{"formula": "monoclinic TlCu3S2", "sg": "C2/m, monoclinic", "xc": "r²SCAN+rVV10", "cell volume per atom [Å^3/atom]": 18}
{"formula": "Sn8Po(CN)(SCN)7F8", "sg": "Cm", "xc": "r²SCAN+rVV10", "cell volume per atom [Å^3/atom]": 20}
{"formula": "orthorhombic Ba5As2O2", "sg": "Ima2, orthorhombic", "xc": "r²SCAN+rVV10", "cell volume per atom [Å^3/atom]": 32}
{"formula": "WBSe", "sg": "R-3m", "xc": "r²SCAN+rVV10", "cell volume per atom [Å^3/atom]": 14}
{"formula": "tetragonal HfMoN", "sg": "P4/nmm, tetragonal", "xc": "DFT (r2SCAN)", "cell volume per atom [Å^3/atom]": 13}
{"formula": "orthorhombic MoCoB", "sg": "Pnma, orthorhombic", "xc": "r²SCAN+rVV10", "cell volume per atom [Å^3/atom]": 10, "experimental value": "volume 10.26 Å³/atom (diffraction)"}
{"formula": "BZT (Ba3ZnTa2O9)", "xc": "DFT (r2SCAN)", "cell volume per atom [Å^3/atom]": 14}
{"formula": "tetragonal Hg16ZnBe15Te32", "sg": "I-4, tetragonal", "xc": "HSEsol", "cell volume per atom [Å^3/atom]": 27}
{"formula": "orthorhombic La2MgO4", "sg": "Cmce, orthorhombic", "xc": "DFT (r2SCAN)", "cell volume per atom [Å^3/atom]": 14}
{"formula": "Th3GeTe2", "sg": "Fddd", "xc": "r²SCAN+rVV10", "cell volume per atom [Å^3/atom]": 30}
{"formula": "monoclinic Ba8CdSn7O16", "sg": "Cm, monoclinic", "xc": "r²SCANh", "cell volume per atom [Å^3/atom]": 20}
{"formula": "hexagonal NiSe", "case": "spin-restricted", "xc": "r²SCAN+rVV10", "cell volume per atom [Å^3/atom]": 15, "experimental value": "NiSe (P63/mmc): volume 15.55 Å³/atom (diffraction)"}
{"formula": "tetragonal Ni4Cu3Al", "sg": "I4/mmm, tetragonal", "xc": "DFT (r2SCAN)", "cell volume per atom [Å^3/atom]": 11}
{"formula": "triclinic FeV16Si7O56", "sg": "P-1, triclinic", "xc": "DFT (r2SCAN)", "cell volume per atom [Å^3/atom]": 13}
{"formula": "orthorhombic Ti2Te", "sg": "Pnma, orthorhombic", "xc": "DFT-PBEsol", "cell volume per atom [Å^3/atom]": 18}
{"formula": "monoclinic Zn2Sn2As3P", "sg": "C2, monoclinic", "xc": "r²SCAN+rVV10", "cell volume per atom [Å^3/atom]": 24}
{"formula": "B1 InSe", "xc": "DFT (r2SCAN)", "cell volume per atom [Å^3/atom]": 25}
{"formula": "tetragonal CuCrSbO6", "sg": "P42nm, tetragonal", "xc": "r²SCAN+U", "cell volume per atom [Å^3/atom]": 10}
{"formula": "monoclinic IrVO5", "sg": "C2/c, monoclinic", "xc": "r²SCAN+U", "cell volume per atom [Å^3/atom]": 13}
{"formula": "trigonal SrAl2Ge2O8", "sg": "P-3, trigonal", "xc": "hybrid DFT (HSE06)", "cell volume per atom [Å^3/atom]": 15}
{"formula": "orthorhombic Ca2BiCrO6", "sg": "Cmc21, orthorhombic", "xc": "DFT (r2SCAN)", "cell volume per atom [Å^3/atom]": 15}
{"formula": "HfRhCu2", "sg": "I4/mmm", "xc": "DFT (r2SCAN)", "cell volume per atom [Å^3/atom]": 14}
{"formula": "monoclinic Ag2HgGeTeS3", "sg": "Cm, monoclinic", "xc": "hybrid DFT (HSE06)", "cell volume per atom [Å^3/atom]": 25}
{"formula": "melilite-type Ca2ZnGe2O7", "xc": "DFT (r2SCAN)", "cell volume per atom [Å^3/atom]": 14, "experimental value": "volume 13.66 Å³/atom (diffraction)"}